With DFT (r2SCAN), we obtain for Li2Nd2Si3 (space group Cmcm) a bulk modulus of 70 GPa.
With DFT (r2SCAN), we obtain for KAgSe (space group P63/mmc) a volume of 27 Å3/atom. Measurements on KAgSe (P4/nmm) find a volume of 25.84 Å³/atom (diffraction).
Calculations on CaBe2Sb2 (0001) (space group P-3m1) with r2SCAN+rVV10 yield a surface formation energy of 0.4 J/m2.
With DFT (r2SCAN), we obtain for a neutral missing Sb atom in ZrRuSb (space group F-43m) a total magnetic moment change ΔM upon vacancy formation of 0.00 μ_B.
Calculations on the (110) surface of InP3N6 (space group I-42d) with DFT (r2SCAN) yield a surface formation energy of 1.8 J/m2.
With an optimally tuned hybrid (PBE-based), we obtain for HfAs2O7 (space group C2) a tuned fraction of short-range exact exchange of 30.7 % and a Wannier function spread (tuning orbital) of 0.90 Å².
Calculations on the (0001) surface of Cs3C14 (space group R-3) with r2SCAN+rVV10 yield an electron work function of 2.3 eV.
Calculations on Li4Ca3Si2N6 (space group P-1) with DFT (r2SCAN) yield a shear modulus μ of 83 GPa and a tensile modulus of 195 GPa.
Calculations on Ta7V7MoO37(TeO3) (space group Cm) with r2SCANh yield a volume of 16 Å3/atom.
With DFT (r2SCAN), we obtain for PoO2 (space group Pbca) an enthalpy of formation of -1.1 eV per atom. In experiments on PoO2 (Fm-3m), the formation enthalpy is -60 kcal/mol, or -0.867 eV/atom (298 K).
With DFT (r2SCAN), we obtain for Hf7WC8 (space group Fm-3m) a shear modulus μ of 210 GPa and a tensile modulus of 498 GPa.
With hybrid DFT (HSE06), we obtain for K3Ba70(BO3)24P23 (space group P-3) a theoretical band gap of 1.8 eV.
Calculations on Y6Zr3N8F2 (space group R-3m) with r2SCAN+rVV10 yield a ρ_calc of 6.21 g/cm³, a decomposition energy (negative if stable) of 32 meV/atom, a cohesive energy per atom of 6.77 eV per atom and a total density of states (TDOS) at EF of 0.20 per eV per atom.
Calculations on Cs3Y2I9 (space group R-3c) with an estimate of Ce³⁺'s light (PBEsol ΔSCF and a learned potential's force constants) yield an estimated ΔE_Stokes(Ce³⁺) of 0.32 eV and an estimated PL linewidth of each Ce(III) doublet component at room temperature of 215 meV.
Calculations on Rb2ZrTi2O7 (space group P2_1/m) with DFT (r2SCAN) yield a magnetic moment per atom of 0.0 Bohr magnetons per atom.
With r2SCAN+rVV10, we obtain for Sr2YSe3 (space group I4/mmm) a surface energy of the most stable facet and termination of 0.52 J/m2.
With hybrid DFT (HSE06), we obtain for Gd2ZrO5 (space group Cmcm) a theoretical band gap of 5.5 eV.
Calculations on Be2Si2C3 (space group P4_2/nmc) with DD-r2SCANH yield a theoretical band gap of 1.9 eV.
Calculations on La3Mg3Ni2Zn (21-31) (space group P-62m) (no spin) with DFT-PBEsol yield a surface formation energy of 1.0 J/m2.
With r2SCAN+rVV10, we obtain for AlZr3Ge2Te3 (space group Pmmn) a magnetic moment per atom of 0.0 Bohr magnetons per atom.
With DFT (r2SCAN), we obtain for Mn2CoGa (space group P4/nmm) an enthalpy of formation of -0.3 eV per atom.
Calculations on CaY3ZnGaSe8 (space group Pmn2_1) with r2SCAN+rVV10 yield a volume of 28 Å3/atom.
Calculations on Ca2TeSe (space group P6_3/mmc) with hybrid DFT (HSE06) yield a theoretical direct band gap of 3.26 eV and a theoretical E_gap with SO coupling of 2.02 eV.
With DFT (r2SCAN), we obtain for DyRh2B2 (001) (space group I4/mmm) (another cut) a surface formation energy of 1.8 J/m2.
With DFT (r2SCAN), we obtain for AlHfTaN4 (space group P21/c) a theoretical band gap of 0.0 eV.
With DFT (r2SCAN), we obtain for Hf4Ir2Pd2Sn2SbAs (space group C2) a volume of 21 Å3/atom.
With DD-r2SCANH with spin-orbit coupling, we obtain for Cs2TeO4 (space group Pnma) a theoretical band gap of 7.2 eV.
With DFT (r2SCAN), we obtain for Hf2ReCo (space group Fm-3m) a theoretical band gap of 0.0 eV.
Calculations on ilmenite-type AgSbO3 with hybrid DFT (HSE06) yield a theoretical direct band gap of 1.83 eV. When AgSbO3 (Fd-3m) is measured, the band gap is 2.3 eV (powder, spectroscopic ellipsometry).
With DFT (r2SCAN), we obtain for ScAl3C3 (20-21) (space group P6_3/mmc) (remark: may be polar) a surface formation energy of 2.2 J/m2.
Calculations on the (100) surface of Sc10Nb6C15 (space group Im-3m) with DFT (r2SCAN) yield a surface formation energy of 1.5 J/m2.
Calculations on LiSb3O8 (space group Immm) with the study of doping limits (r2SCAN, against HSE06's band edges) yield a lowest Fermi level attainable by p-type doping, referenced to the VBM of 1.58 eV and an n-type Fermi-level pinning position below the conduction band edge of -1.84 eV.